Calculated properties

* rubidium zinc phosphate (space group P21): r2SCAN meta-GGA atomic volume 15.3 A^3/atom
* NH4SiBr3 (space group R3c): r2SCAN+D4 atomic volume 19.5 A^3/atom
* BrIZr (space group Pmn21): r2SCAN+rVV10 atomic volume 29.1 A^3/atom
* Cu2GeMnTe4 (space group I-4): r2SCAN meta-GGA atomic volume 27.9 A^3/atom
* MgTiF6 (space group R-3): r2SCAN meta-GGA atomic volume 13.2 A^3/atom
* BiCe2N2 (space group I4/mmm): r2SCAN meta-GGA atomic volume 21.7 A^3/atom
* Ag2CuMnO4 (space group P2/m): r2SCAN+U atomic volume 12.0 A^3/atom
* Fe5O12Ti3 (space group P1): r2SCAN+U atomic volume 10.5 A^3/atom
* Cs2MoSe4 (space group Pnma): r2SCAN+rVV10 atomic volume 35.8 A^3/atom
* Co6Sn5Y3 (space group Immm): r2SCAN meta-GGA atomic volume 19.0 A^3/atom
* FH2Lu3Te3 (space group P-62m): r2SCAN+rVV10 atomic volume 18.7 A^3/atom
* GeLi2O5V (space group P4/nmm): r2SCAN meta-GGA atomic volume 10.6 A^3/atom
* CoNi6Pd (space group P4/mmm): r2SCAN meta-GGA atomic volume 11.2 A^3/atom
* AsKTc (space group P4/nmm): r2SCAN meta-GGA atomic volume 29.1 A^3/atom
* Ba13Cd4Ir2 (space group Immm): r2SCAN meta-GGA atomic volume 49.2 A^3/atom
* CdGaInTe4 (space group I-4): r2SCAN+rVV10 atomic volume 33.3 A^3/atom
* Co2NiAl2 (space group I4/mmm): r2SCAN meta-GGA atomic volume 11.7 A^3/atom
* Al2B4Ca2O11 (space group P-1): r2SCAN meta-GGA atomic volume 9.7 A^3/atom
* Ag2HgCl4 (space group P21/m): r2SCAN meta-GGA atomic volume 24.9 A^3/atom
* AsCuMg (space group P63mc): r2SCAN meta-GGA atomic volume 16.3 A^3/atom [lab value: AsCuMg (P4/nmm): volume = 16.31 Å³/atom (diffraction)]
* potassium calcium chloride (space group R3c): r2SCAN meta-GGA atomic volume 29.6 A^3/atom
* F6Fe2Li (space group R3): r2SCAN meta-GGA atomic volume 11.6 A^3/atom [lab value: F6Fe2Li (P42nm): volume = 11.34 Å³/atom (diffraction)]
* C4H8O5S (space group Cm): r2SCAN+D4 atomic volume 9.5 A^3/atom
* Co3MoTa2 (space group R-3m): DFT (PBE) atomic volume 13.8 A^3/atom
* LaAuAl (space group Imm2): r2SCAN meta-GGA atomic volume 23.7 A^3/atom
* SnTe2Tl2 (space group R-3m): r2SCAN+rVV10 atomic volume 33.4 A^3/atom
* AsMnNi (space group P63mc): r2SCAN meta-GGA atomic volume 14.2 A^3/atom
* F12Mn2Zn3 (space group C2/m): r2SCAN+U+rVV10 atomic volume 12.0 A^3/atom
* GeMnRh (space group Pnma): r2SCAN meta-GGA atomic volume 14.9 A^3/atom [lab value: GeMnRh (Ima2): volume = 14.71 Å³/atom (diffraction)]
* Ag2Cl8FeLi3 (space group C2/m): r2SCAN+U atomic volume 20.6 A^3/atom
* FGd3O4 (space group R-3m): r2SCAN meta-GGA atomic volume 14.0 A^3/atom
* EuHfIr2Pt4 (space group I4/mmm): r2SCAN meta-GGA atomic volume 16.5 A^3/atom